Calculated properties

When orthorhombic UPb$_2$ [Cmmm] is calculated with PET-OMat-S (machine-learned potential) (remark: without LO-TO splitting), the highest-frequency Γ mode without LO–TO splitting is 110 1/cm. We ran DFT (PBEsol) on Mn2Fe3Pt2Ni [Pmm2] (remark: not the ground state; doubtful: it relaxed to a cell whose proportions differ from the given one's by over 8%; without LO-TO splitting) and found that its highest-frequency Γ mode without LO–TO splitting is 304 1/cm. When Mg2SnSiN4 [I-4] (-4.5% biaxial strain in the (001) plane, other dimensions held) is calculated with r2SCAN meta-GGA (remark: without LO-TO splitting), the highest-frequency Γ mode without LO–TO splitting is 863 1/cm. When orthorhombic Cs$_4$Cu$_2$PSb [Amm2] is calculated with PET-OMat-S (machine-learned potential) (remark: without LO-TO splitting), the highest-frequency Γ mode without LO–TO splitting is 339 1/cm. Experiment gives BaTiO3 (Amm2) a highest zone-centre phonon of 532 cm⁻¹ (Raman scattering). When BaTiO3 [Amm2] is calculated with DFT (PBEsol) (remark: without LO-TO splitting), the highest-frequency Γ mode without LO–TO splitting is 518 1/cm. We ran PET-OMat-S (machine-learned potential) on trigonal Y$_3$Sb$_2$Bi [P$\bar{3}$m1] (remark: without LO-TO splitting) and found that its highest-frequency Γ mode without LO–TO splitting is 167 1/cm. We ran MACE-MPA-0 (machine-learned potential) on cubic RuPd$_3$ [Pm$\bar{3}$m] (remark: without LO-TO splitting) and found that its highest-frequency Γ mode without LO–TO splitting is 189 1/cm. We ran PET-MAD-S 1.6+D3(BJ) (machine-learned potential) on monoclinic silver tetrachloroaurate (AgAuCl$_4$) [C2/m] (remark: without LO-TO splitting) and found that its highest-frequency Γ mode without LO–TO splitting is 334 1/cm. When tetragonal Hf$_4$CB [I4$_1$md] is calculated with DFT (PBEsol) (remark: without LO-TO splitting), the highest-frequency Γ mode without LO–TO splitting is 611 1/cm. We ran SevenNet-l3i5 (machine-learned potential) on tetragonal Sc$_5$Ag$_4$In [P4/mmm] (remark: without LO-TO splitting) and found that its highest-frequency Γ mode without LO–TO splitting is 185 1/cm. When trigonal NaLi$_2$AcBi$_2$ [P$\bar{3}$m1] is calculated with DFT (PBEsol) (remark: without LO-TO splitting), the highest-frequency Γ mode without LO–TO splitting is 320 1/cm. When orthorhombic LaCoAlGa [Cmc2$_1$] is calculated with PET-OMat-S (machine-learned potential) (remark: without LO-TO splitting), the highest-frequency Γ mode without LO–TO splitting is 282 1/cm.